Simulation summary

* indium(II) sulfide (No. 12), (001) biaxial strain, ε = +0.5%: r2SCAN+rVV10 atomic volume 23.4 Å^3/atom; vs measured: unstrained InS (Pnnm): volume = 23.29 Å³/atom (diffraction)
* PdSe2 (Pa-3), +0.75% biaxial strain in the (110) plane: PBEsol atomic volume 20.0 Å^3/atom; vs measured: unstrained PdSe2 (Pbca): volume = 21.20 Å³/atom (diffraction)
* Ca₂TaSnO₆ (No. 123), under 2.5 GPa: PET-OMAD-S (machine-learned potential) atomic volume 12.7 Å^3/atom
* titanium(IV) oxide (No. 152): rigid-ion Morse (force field) atomic volume 19.2 Å^3/atom; vs measured: TiO2 (P42/mnm): volume = 10.38 Å³/atom (diffraction)
* SnSSe (No. 186): vdW-DF-cx atomic volume 24.4 Å^3/atom
* SnSTe (No. 160): PBEsol atomic volume 25.3 Å^3/atom
* orthorhombic zinc germanium dinitride, (001) biaxial strain, ε = +0.5%: PET-MAD-S 1.6 (machine-learned potential) atomic volume 11.4 Å^3/atom; vs measured: unstrained ZnGeN2 (Pna21): volume = 11.40 Å³/atom (diffraction)
* GaAlN2 (Cm): PBE atomic volume 11.2 Å^3/atom
* HfTi₂NiSi₄ (No. 6): PET-OMat-S (machine-learned potential) atomic volume 15.4 Å^3/atom
* PbGe₂SiTe₅ (No. 8): PBE atomic volume 33.0 Å^3/atom
* AuBiSe₂ (No. 156), under 8 GPa: PBE atomic volume 23.4 Å^3/atom
* ordered Hf₀.₆Zr₀.₄N (No. 166), +1.5% uniaxial deformation along [010]: LDA atomic volume 11.5 Å^3/atom
* zirconium(IV) oxide (No. 137), (001) biaxial strain, ε = -2%: MACE-MPA-0 (machine-learned potential) atomic volume 11.4 Å^3/atom; vs measured: unstrained ZrO2 (P42/nmc): volume = 11.16 Å³/atom (diffraction)
* RuBiFe₂O₆ (No. 146): PBEsol (remark: not the ground state) atomic volume 11.1 Å^3/atom
* cesium hexaiodoplatinate(IV) (No. 225), (001) biaxial strain, ε = -1.2%: SevenNet-l3i5+D3(BJ) (machine-learned potential) atomic volume 40.3 Å^3/atom; vs measured: unstrained Cs2PtI6 (Fm-3m): volume = 40.73 Å³/atom (diffraction)
* SiGe3 (R3m): LDA atomic volume 21.2 Å^3/atom
* rubidium fluoride (No. 225), +2% uniaxial deformation along [110]: LDA atomic volume 20.5 Å^3/atom; vs measured: unstrained RbF (Fm-3m): volume = 22.43 Å³/atom (diffraction)
* V₃W₄N₇ (No. 156), +1.6% uniaxial deformation along [0001]: r2SCAN atomic volume 9.6 Å^3/atom
* Ti₂InC (No. 194): PBE atomic volume 15.3 Å^3/atom
* Co₄GeTi (No. 187), under 10 GPa: SevenNet-l3i5 (machine-learned potential) atomic volume 11.2 Å^3/atom
* GaBP2 (P-4m2): PBEsol atomic volume 15.5 Å^3/atom
* TiNbGe₂ (No. 65): PBE atomic volume 16.6 Å^3/atom
* La₂Mn₂O₃Se₂ (No. 139), -2% uniaxial deformation along [100]: r2SCAN atomic volume 17.9 Å^3/atom
* zinc-blende aluminium arsenide (No. 216): PBEsol atomic volume 23.0 Å^3/atom; vs measured: volume = 22.67 Å³/atom (diffraction)
* ordered Ge₀.₃₇₅Si₀.₆₂₅ (No. 38), (100) biaxial strain, ε = -2%: PBE atomic volume 21.0 Å^3/atom
* cubic Laves phase Au₂Pb, (001) biaxial strain, ε = -1%: r2SCAN atomic volume 21.5 Å^3/atom; vs measured: unstrained Au2Pb (Fd-3m): volume = 20.75 Å³/atom (diffraction)
* ordered Sn₀.₅Si₀.₅O₂ (No. 109): PBEsol atomic volume 10.0 Å^3/atom
* RuMoN₂ (No. 166), under 6 GPa: PET-OMat-S (machine-learned potential) atomic volume 9.6 Å^3/atom
* ordered In₀.₂₅Al₀.₇₅As (No. 38), (010) biaxial strain, ε = -0.5%: r2SCAN atomic volume 24.0 Å^3/atom
* Sn2GeSi5 (R3m): PBE atomic volume 24.6 Å^3/atom
* ordered Si₀.₅Ge₀.₅ (No. 40), +0.8% uniaxial deformation along [100]: Tersoff (force field) atomic volume 21.4 Å^3/atom
* CaCu5-type LaCo₅, (112̄0) biaxial strain, ε = +2.4%: PET-OMat-S (machine-learned potential) atomic volume 14.7 Å^3/atom; vs measured: unstrained LaCo5 (P6/mmm): volume = 14.96 Å³/atom (diffraction)